Compound & Symmetry & Case & experiment & Functional & Remark & Result \\
\hline
GdPtSn & Pnma & 155Gd Mössbauer spectrum & - & DFT-r2SCAN & - & δ(Gd) relative to the SmPd3 source 0.48 mm/s; eQV_zz(Gd) 1.38 mm/s; Vzz at the Gd nucleus 3.15 ×10²¹ V/m²; ηQ(Gd) 0.11 \\
tetragonal Ta2NbPt & P4_2/mmc & - & - & DFT-r2SCAN & metallic, and in good metals electrons carry most of the heat & K/μ 2.28; longitudinal wave speed cL 4.85 km/s; speed of sound (transverse waves) 2.55 km/s; mean sound speed 2.85 km/s; ΘD 329 K; amorphous limit of the lattice thermal conductivity 0.83 W/mK \\
rhombohedral LaFe2Si & R-3m & - & - & DFT-r2SCAN & - & incompressibility 96 GPa \\
tetragonal Sr2MgAu4Al3 & P-4m2 & - & - & DFT-r2SCAN & - & width of the hyperbolic region 0.00 eV; ⟨ε2^inter⟩ (800–2500 nm) 42 \\
trigonal SnNb6S8 & P-3 & 119Sn Mössbauer spectroscopy & - & DFT-r2SCAN & - & δIS (Sn, rel. to CaSnO3 or SnO2) 3.61 mm/s; QS(Sn) 3.66 mm/s; Vzz at the Sn nucleus -44.1 ×10²¹ V/m²; ηQ(Sn) 0.00 \\
rhombohedral Ca3Pd8Cu & R3m & - & - & DFT-r2SCAN & - & dNN(Pd–Pd) 2.64 Å; NN Pd–Cu separation 2.73 Å; NN Ca–Pd separation 2.99 Å \\
monoclinic HfAu6Zn5 & P2/m & - & - & DFT-r2SCAN & - & Fermi-level density of states 0.26 per eV per atom \\
orthorhombic Ra2BeSb2 & Ibam & 121Sb Mössbauer spectroscopy & - & r2SCAN+rVV10 & - & antimony isomer shift referenced to InSb 1.17 mm/s; eQV_zz(Sb) 4.55 mm/s; Vzz at the Sb nucleus -10.4 ×10²¹ V/m²; ηQ(Sb) 0.20 \\
tetragonal MgPd2Cu & P4/mmm & - & - & DFT-r2SCAN & - & average volume per atom 14 Å3/atom \\
VFe5 & P4/mmm & - & - & DFT-r2SCAN & - & total magnetic moment per atom 1.8 Bohr magnetons per atom \\
monoclinic Hf3Pd7 & C2/m & - & - & DFT-r2SCAN & - & optical absorption per unit volume of a small spherical particle in water between 400 and 700 nm 9.6 μm²/μm³; optical absorption per unit volume of a small spherical particle in water between 700 and 1350 nm 4.4 μm²/μm³ \\
orthorhombic RbAuS & Cmcm & - & - & r2SCAN+rVV10 & - & calculated direct gap Eg,dir with spin-orbit coupling included 2.36 eV \\
cubic Gd2Mn2O7 & Fd-3m & - & - & r2SCAN+U & - & local magnetic moment on Gd 6.81 μ_B; local magnetic moment on Mn 2.74 μ_B \\
tetragonal Ti2NiPdCu2In2 & P-4m2 & - & - & DFT-r2SCAN & - & mean Bader charge on titanium atoms 1.37 e; mean Bader charge on nickel atoms -0.86 e; mean Bader charge on palladium atoms -1.13 e; mean Bader charge on copper atoms -0.49 e; mean Bader charge on indium atoms 0.11 e \\
monoclinic K2TlYCl6 & P2_1/c & - & - & r2SCAN+rVV10 & - & formation energy relative to the convex hull 34 meV atom⁻¹; atomization energy per atom 3.91 eV atom⁻¹; density 3.20 g cm⁻³; E_form (SOC) -2.248 eV atom⁻¹ \\
monoclinic BaCaSiO4 & P2_1/m & - & BaCaSiO4 (P63mc): volume = 13.17 Å³/atom (diffraction) & DFT-r2SCAN & - & average volume per atom 15 Å3/atom \\
orthorhombic Sc3Au2Sn & Cmmm & - & - & DFT-r2SCAN & - & Fermi-level density of states 0.64 per eV per atom \\
cubic Cs2RbCrH6 & Fm-3m & - & - & DFT-r2SCAN & - & formation enthalpy -0.3 eV atom⁻¹ \\
tetragonal Th5PSe4 & I4/mmm & - & - & r2SCAN+rVV10 & - & thorium 6d density of states at the Fermi energy per eV per thorium atom 0.69; thorium 5f density of states at the Fermi energy per eV per thorium atom 0.44; phosphorus 3p density of states at the Fermi energy per eV per phosphorus atom 0.075; selenium 4p density of states at the Fermi energy per eV per selenium atom 0.039 \\
CaScTiIr2 & I-4m2 & - & - & DFT-r2SCAN & - & formation enthalpy -0.8 eV atom⁻¹ \\
La6C2O2N & C2/m & - & - & DFT-r2SCAN & - & 2p orbital population per O atom (occupied states) 4.8; O 2p-band center vs. EF (occupied states) -4.56 eV; 2p orbital population per N atom (occupied states) 3.9; N 2p-band center vs. EF (occupied states) -2.76 eV \\
triclinic C12H12Na2O14Rb2 & P-1 & - & - & r2SCAN+rVV10 & - & 2p orbital population per O atom (occupied states) 4.7; DOS-weighted average of E − E_VBM over occupied O 2p states -3.02 eV \\
monoclinic YAg3P2S8 & C2/c & - & - & DFT-r2SCAN & - & single-crystal elastic constant C44 16.8 GPa; single-crystal elastic constant C55 15.8 GPa; single-crystal elastic constant C66 10.2 GPa; single-crystal elastic constant C15 -2.0 GPa; single-crystal elastic constant C25 -4.9 GPa; single-crystal elastic constant C35 0.6 GPa \\
MgNbGa2 & P4/mmm & - & - & DFT-r2SCAN & metallic, and in good metals electrons carry most of the heat & Wiedemann–Franz estimate of κe at room temperature 30 W/mK; K/μ 1.74; longitudinal wave speed cL 5.46 km/s; speed of sound (transverse waves) 3.11 km/s; mean sound speed 3.46 km/s; ΘD 405 K; amorphous limit of the lattice thermal conductivity 1.0 W/mK \\